DFT results

Compound	Symmetry	Case	experiment	Method	Remark	Volume [Å³/atom]
trigonal Te	P3₁21	+1% uniaxial strain along [0001]	unstrained Te (P3221): volume = 33.77 Å³/atom (diffraction)	DFT-PBEsol	doubtful: it relaxed to a cell whose proportions differ from the given one's by over 8%	32.1
rhombohedral NbAs	R3m	-	NbAs (I41md): volume = 17.39 Å³/atom (diffraction)	OFR2	-	17.6
Cs3AuO	Pm-3m	-	Cs3AuO (P63/mmc): volume = 37.49 Å³/atom (diffraction)	SevenNet-0 (machine-learned potential)	-	39.9
orthorhombic CaY₂O₄	Cmcm	-	-	r²SCAN+D3(BJ)	-	13.9